{"compound": "Co2Pt2NiAl5", "space_group": "Amm2", "system": "under uniaxial strain of +2.4% in the [010] direction, other dimensions fixed", "method": "PBEsol", "average nearest-neighbour interatomic distance [Å]": 2.484, "shortest Pt–neighbor distance in the first coordination shell [Å]": 2.586, "maximum first-shell Pt–neighbour separation r_max [Å]": 3.056}
{"compound": "FeCo10Ni", "space_group": "Pmm2", "system": "under an applied pressure of 5 GPa", "method": "HSEsol", "magnetic moment per atom [μ_B/atom]": 1.82}
{"compound": "β-USi2", "space_group": "P6/mmm", "system": "+1% biaxial strain in the (10-10) plane", "method": "PBEsol", "V/N [Å³/atom]": 17.5, "measured": "unstrained USi2 (P6/mmm): volume 20.08 Å³/atom (diffraction)"}
{"compound": "ordered InTe0.5S0.5", "space_group": "Ima2", "system": "(001) plane strained biaxially by -1.2%", "method": "HSE06", "calculated band gap [eV]": 0.31}